| Crystal | Space group | System | Theory | Remark | Calculated minimum vertical band gap [eV] | observed |
|---|---|---|---|---|---|---|
| trigonal Se | - | -1.5% axial strain in the [112̄0] direction | PBE+D3(BJ) | - | 0.438 | unstrained Se (P3221): smallest direct gap 1.95 eV (at an unstated temperature) |
| MgGeN2 | P3m1 | +0.5% biaxial strain in the (0001) plane | HSE06 | - | 1.388 | MgGeN2 (Pna21): band gap 4.28 eV (film, optical transmittance) |
| Ti₃Si₃N₈ | #174 | - | HSE03 | - | 3.151 | - |
| Mo4SSeTe6 | Pm | - | GLLB-SC | - | 0.821 | - |
| Ba₂HgB₂O₆ | #166 | at p = 7.5 GPa | PBE0@PBE | - | 4.255 | - |
| NaLaTi2O6 | Fm-3m | at 12 GPa | r2SCAN | - | 2.344 | - |
| SnGeO₄ | #65 | -1.5% axial strain in the [001] direction | HSEsol | - | 2.864 | - |
| tetragonal InTe | I4/mcm | - | r2SCAN | - | 0.247 | band gap 0.4 eV (tetragonal TlSe-type, 77 K, scanning tunnelling spectroscopy) |
| As₄P₃Cl₃ | #7 | - | PBE+D3 | - | 0.713 | - |
| rock-salt LiCl | #225 | - | PW91 | - | 6.388 | band gap 9.5 eV (approximate, exciton absorption not clearly separated, optical absorption) |
| Cu2GaAlO4 | P-3m1 | - | PBEsol | - | 2.120 | - |
| Sc₂AlN₃ | #146 | - | HSE03 | - | 3.306 | - |
| SnZnSSe | - | 2D form, -1% in-plane uniaxial strain perpendicular to the shortest lattice vector | HSE06 | - | 1.104 | - |
| SnGe5N8 | F-43m | - | PBE | - | 1.438 | - |
| La3YAl4O12 | Im-3m | at 3 GPa | HSE06@PBE | - | 5.196 | - |
| SnSeS | - | sheet | HSE06@PBE | - | 1.724 | - |
| InGaAl₂N₄ | #6 | biaxially strained by -2.4% in the (010) plane | HSE06@PBE | - | 3.169 | - |
| SiO₂ | #152 | at p = 5 GPa | r2SCAN | - | 6.918 | SiO2 (P42/mnm) at ambient pressure: optical gap 8.75 eV (single crystal, 290 K, optical absorption threshold) |
| aktashite (Cu₆Hg₃As₄S₁₂) | - | -1.5% axial strain in the [0001] direction | r²SCAN0 | - | 2.191 | - |
| LiAgF₂ | #8 | -2.4% axial strain in the [100] direction | AM05 | - | 1.135 | - |
| W₃MoSe₈ | #25 | biaxially strained by +1.5% in the (010) plane | PBE0@PBE | - | 2.292 | - |
| Al2Ge2O5 | P-3m1 | - | vdW-DF-cx | doubtful: the gap is so narrow that the bands may be crossed or inverted | 0.634 | - |
| Mg₃CdS₄ | #215 | -4.5% (111) biaxial strain, out-of-plane dimension fixed | LDA | - | 2.714 | - |
| Bi₃GaO₆ | #146 | - | HSE06 | - | 3.470 | - |
| NaInO2 | R-3m | - | GW (G0W0@PBE) | - | 3.334 | band gap 3.9 eV (rhombohedral delafossite, powder, diffuse reflectance spectroscopy) |
| PbAsO₃ | #225 | - | HSE06@PBE | - | 2.064 | - |
| I-AuBr | I41/amd | +1% biaxial strain in the (110) plane | HSE06@PBE | - | 2.351 | - |
| HgZn₃S₂Se₂ | #38 | +2% (010) biaxial strain, out-of-plane dimension fixed | WC | - | 0.617 | - |
| YLaAl₂O₆ | #164 | - | r²SCANh | - | 5.093 | - |
| Cd₂ZnTe₃ | #119 | - | PBE0 | - | 2.139 | - |
| CO2 | P6222 | at 6 GPa | GW (G0W0@PBE) | - | 9.509 | - |
| ZnZrI₆ | #146 | shear strain of +4.5% between the [112̄0] and [11̄00] directions | HSE06@PBE | - | 2.524 | - |